Calculated properties

| Formula | Space group | Case | Theory | Remark | Result | experimental value |
|---|---|---|---|---|---|---|
| epsilon-titanium dihydride | I4/mmm, tetragonal | - | PBE | - | ρλ along the c-axis 13.87 10⁻¹⁶ Ω m² | - |
| Li2SbBiO6 | R3 | - | PBEsol | - | electron effective mass m* 0.45 m0 | - |
| tetragonal Ni3Au5 | P4mm, tetragonal | - | PBE | - | total magnetic moment per atom 0.11 μB/atom | - |
| Ti3Mn3InP | Amm2 | - | PET-OMat-S (machine-learned potential) | - | isotropic shear modulus μ (Hill approximation) 53.78 GPa; VRH Young's modulus 142.1 GPa; Poisson's ratio (Hill) 0.321; longitudinal acoustic velocity (polycrystalline average) 5.527 km/s; polycrystalline transverse sound velocity 2.837 km/s; Debye temperature from elastic constants 391.5 K | - |
| Na4Mn7CoO16 | P2/m | - | PBE+U | - | ΔHf -1.89 eV per atom | - |
| PbSnO2 | - | free-standing 2D crystal, -1.5% uniaxial strain along the shortest lattice vector | revPBE | doubtful | electron affinity 3.03 eV | - |
| orthorhombic Mo3WSe8 | Imm2, orthorhombic | - | GFN1-xTB (tight binding) | - | V/N 19.7 Å³/atom | - |
| LaYLu2O6 | P4/mmm | - | r2SCAN | - | calculated band gap 1.48 eV | - |
| orthorhombic TiNb3O8 | Immm, orthorhombic | under 16 GPa | PET-OMat-S (machine-learned potential) | - | V/N 11.2 Å³/atom | - |
| CrNbC2 | R-3m | - | PBE | - | length of lattice vector a 3.102 angstrom; c-axis lattice parameter 14.46 angstrom; mass per unit volume 6.982 g/cm^3; average nearest-neighbor distance 2.135 angstrom | - |
| ilmenite LN | - | under 4 GPa | PBEsol | - | frequency of the lowest Γ-point optical mode (negative values denote imaginary frequencies) 173.2 cm⁻¹ | - |
| KBiZr2O6 | P4/mmm | - | optB88-vdW | - | calculated band gap 1.98 eV | - |
| tetragonal Cu2HfVO4 | P4/mmm, tetragonal | - | PET-OMat-S (machine-learned potential) | - | frequency of the lowest Γ-point optical mode (negative values denote imaginary frequencies) -83.92 cm⁻¹ | - |
| PtAg4 | Im-3m | on the lattice of PtHg4 | r2SCAN | - | calculated band gap 0.00 eV | - |
| Sn2SSe3 | Pm | +2.4% uniaxial strain along [001], other dimensions held | PBE+D3(BJ) | - | average nearest-neighbor distance 2.675 angstrom; min. S–1NN distance 2.621 angstrom; longest S–neighbour distance in the first coordination sphere 2.645 angstrom | - |
| hexagonal VReS2Te2 | P-6m2, hexagonal | -1.5% equibiaxial strain in (0001) | rev-vdW-DF2 | - | electronic DOS in a window of about ±0.2 eV centered on the Fermi energy 0.661 states/eV per atom; E_strain 4.818 meV per atom; average in-plane normal stress (+ tensile, − compressive) -2.814 GPa | - |
| hexagonal Zr3Co3Ge2Si | P-6, hexagonal | - | SevenNet-l3i5 (machine-learned potential) | - | elastic modulus C44 78.79 GPa; Poisson's ratio (Hill) 0.340; longitudinal acoustic velocity (polycrystalline average) 5.616 km/s; polycrystalline transverse sound velocity 2.768 km/s; Debye temperature from elastic constants 372.6 K | - |
| cubic sodium tantalum oxide | - | +3% equibiaxial strain in (001) | HSE06@PBE | - | calculated band gap 3.96 eV | NaTaO3 (perovskite): band gap = 4.0 eV (undoped photocatalyst) |
| B1 vanadium monocarbide | - | - | PBEsol | - | V/N 8.7 Å³/atom | volume = 9.14 Å³/atom (diffraction) |
| tetragonal Ni6InAs | P4/mmm, tetragonal | - | MACE-MPA-0 (machine-learned potential) | without LO-TO splitting | ω_max(Γ) 241 cm⁻¹ | - |
| tetragonal CaHfCd2Sn4 | P4/mmm, tetragonal | - | rev-vdW-DF2 | - | ΔHf -0.18 eV per atom | - |
| tetragonal GeSn3O4 | P4mm, tetragonal | at the lattice parameters of CdSn3O4 | rev-vdW-DF2 | - | average nearest-neighbor distance 2.230 angstrom; mean Ge-site bond distance (CN = 4) 2.168 angstrom | - |
| α-gallium(III) oxide | - | - | GFN1-xTB (tight binding) | - | frequency of the lowest Γ-point optical mode (negative values denote imaginary frequencies) 77.92 cm⁻¹ | - |
| ScNiZn2 | Fm-3m | on the lattice of TiNiZn2 | r2SCAN | - | total magnetic moment per atom 0.00 μB/atom | - |